First-principles data

HfVS4 (space group P-6m2), +1.6% biaxial strain in the (0001) plane by PBE+D3(BJ) → mean atomic volume 19.4 A^3/atom
Bi2CoAlO6 (space group R3) by DFT (r2SCAN) → mean atomic volume 11.0 A^3/atom
Na2CoSnO4 (space group C2/m), -2% biaxial strain in the (001) plane by DFT (r2SCAN) → mean atomic volume 11.0 A^3/atom
Ru (space group Im-3m, #229) by DFT (r2SCAN) → mean atomic volume 14.0 A^3/atom [measured: Ru (P63/mmc): volume 13.57 Å³/atom (diffraction)]
In$_{2}$Ga$_{2}$AsP$_{3}$ (space group R3m, #160) by PBE+D3(BJ) → mean atomic volume 23.7 A^3/atom
Y$_{2}$Mn$_{2}$O$_{7}$ (space group Fd-3m, #227), (001) plane strained biaxially by -0.75% by SevenNet-l3i5 (machine-learned potential) → mean atomic volume 11.5 A^3/atom [measured: unstrained Y2Mn2O7 (Fd-3m): volume 11.06 Å³/atom (298 K, diffraction)]
ZnGeO2 (space group P4mm) by rev-vdW-DF2 → mean atomic volume 15.0 A^3/atom
MgZnS$_{2}$ (space group P3m1, #156) by PET-MAD-S 1.6 (machine-learned potential) → mean atomic volume 21.2 A^3/atom
Li$_{2}$SiO$_{3}$ (space group Cmc2$_{1}$, #36), (100) plane strained biaxially by -0.8% by DFT (LDA) → mean atomic volume 9.3 A^3/atom [measured: unstrained Li2SiO3 (Cmc21): volume 9.83 Å³/atom (298 K, diffraction)]
ScNbO$_{4}$ (space group P2$_{1}$/c, #14) by DFT (PBE) → mean atomic volume 11.1 A^3/atom
YScInN$_{3}$ (space group P-3m1, #164), 0% unlike-species pairs, P-3m1 ordering by DFT (PBE) → mean atomic volume 13.1 A^3/atom
Rb$_{2}$Mn$_{3}$O$_{7}$ (space group P-42$_{1}$m, #113) by PBE+U → mean atomic volume 18.6 A^3/atom
bcc In, +1% strain applied along the [111] axis by DFT (PBEsol) → mean atomic volume 26.1 A^3/atom [measured: unstrained In (I4/mmm): volume 26.02 Å³/atom (diffraction)]
InAl$_{3}$N$_{4}$ (space group P3m1, #156), -2.4% strain applied along the [0001] axis by PET-OMat-S (machine-learned potential) → mean atomic volume 11.7 A^3/atom
PbZrO3 (space group Pm-3m), at 5 GPa by rVV10 → mean atomic volume 14.4 A^3/atom [measured: PbZrO3 (Pbam) at ambient pressure: volume 14.25 Å³/atom (300 K, diffraction)]
ZrTa (space group P-3m1, #164) by EAM (force field) (remark: doubtful: it relaxed to a cell whose proportions differ from the given one's by over 8%) → mean atomic volume 20.6 A^3/atom